DFT results

Compound; Symmetry; Case; measured; Theory; Remark; Result
RuDyAsO; #129; at the lattice parameters of LaRuAsO; unstrained RuDyAsO (Pmmn): ordered moment 7.6 μB (polycrystal, for Dy, 1.5 K, neutron powder diffraction); HSE06; -; "average DOS within approximately ±0.2 eV of the Fermi level 0.164 states/eV per atom; degree of spin polarisation around EF -1.72 %; highest spin magnetic moment among all atomic sites 4.945 μ_B"
Ga2NbTa2; #127; -; -; HSE06; -; average DOS within approximately ±0.2 eV of the Fermi level 0.255 states/eV per atom
CrTaN; #129; at the lattice parameters of ZrCrN; -; OFR2; -; average DOS within approximately ±0.2 eV of the Fermi level 0.434 states/eV per atom
AlLu3; #221; -; -; LDA; -; "average DOS within approximately ±0.2 eV of the Fermi level 0.888 states/eV per atom; Fermi-surface average of vF 3.852 10⁵ m/s"
Hf2TiN2; R-3m; -; -; PBEsol; doubtful: the average over energy may be far from the value at the Fermi level itself, and can even change the other way; average DOS within approximately ±0.2 eV of the Fermi level 0.530 states/eV per atom
Ca3Al; P-6m2; -; -; BEEF-vdW; -; "average DOS within approximately ±0.2 eV of the Fermi level 1.177 states/eV per atom; Fermi-surface average of vF 2.765 10⁵ m/s; GH 5.65 GPa; Hill Young's modulus EH 15.47 GPa; elastic modulus C11 24.11 GPa; elastic modulus C12 19.91 GPa"
MgLaScCd; F-43m; +2% uniaxial strain along [100], other dimensions held; -; r²SCAN+D3(BJ); -; "average DOS within approximately ±0.2 eV of the Fermi level 1.118 states/eV per atom; Fermi-surface average of vF 2.614 10⁵ m/s; ΔE vs. the undeformed cell 2.987 meV atom⁻¹; uniaxial stress (+ tensile, − compressive) 1.824 GPa"
Ni4TeS3; #6; under uniaxial strain of -0.75% in the [100] direction; -; LDA; -; average DOS within approximately ±0.2 eV of the Fermi level 0.721 states/eV per atom